DFT (r2SCAN) gives MgZr (space group P-6m2) a V/N of 22.2 Å³ per atom.
When ZnS (F-43m) is measured, the volume is 19.78 Å³/atom (diffraction). MACE-MPA-0+D3(BJ) (machine-learned potential) gives zinc-blende ZnS (space group F-43m) a V/N of 19.5 Å³ per atom.
DFT (PBEsol) gives ordered Sn0.1Si0.4Ge0.5 (space group I-4) (-1% uniaxial strain along [100]) a V/N of 22.5 Å³ per atom.
DFT (PBEsol) gives CsCl-type cobalt monoaluminide (at 6 GPa) a V/N of 11.0 Å³ per atom.
DFT (PBEsol) gives IrCu (space group P-6m2) a V/N of 13.0 Å³ per atom.
When ZrC (Fm-3m) is measured, the volume is 12.98 Å³/atom (298 K, diffraction). DFT (PBEsol) gives rock-salt zirconium monocarbide (space group Fm-3m) a V/N of 12.7 Å³ per atom.
MACE-MPA-0 (machine-learned potential) gives LaGaPb (space group P63/mmc) a V/N of 28.6 Å³ per atom.
When TiGe2 (Fddd) is measured, the volume is 15.97 Å³/atom (diffraction). PET-OMat-S (machine-learned potential) gives titanium digermanide (TiGe2) (space group P6/mmm) a V/N of 16.5 Å³ per atom.
RPBE predicts that BST 50/50 (BaSrTi2O6) (space group Amm2) has a V/N of 13.3 Å³ per atom.
DFT (r2SCAN) predicts that Sn4SSe3 (space group P4/mmm) has a V/N of 26.6 Å³ per atom.
DFT (PBE) predicts that ordered PbTe0.5S0.5 (space group R-3m) has a V/N of 31.0 Å³ per atom.
DFT (PBEsol) predicts that ReTaAs3 (space group Cm) (+2% biaxial strain in the (100) plane) has a V/N of 17.8 Å³ per atom.
PET-OMat-S (machine-learned potential) predicts that CuAu-type In0.5Ga0.5As has a V/N of 26.7 Å³ per atom.
Experiment gives CoB (Pnma) a volume of 7.86 Å³/atom (diffraction). DFT (LDA) predicts that cobalt monoboride (CoB) (space group Pnma) has a V/N of 7.4 Å³ per atom.
PET-OMat-S (machine-learned potential) gives Ti2HfMoC4 (space group P2/m) (+1.2% uniaxial strain along [001]) a V/N of 10.8 Å³ per atom.
PBE+D3(BJ) gives AlB5N6 (space group R32) (+1% biaxial strain in the (0001) plane) a V/N of 9.7 Å³ per atom.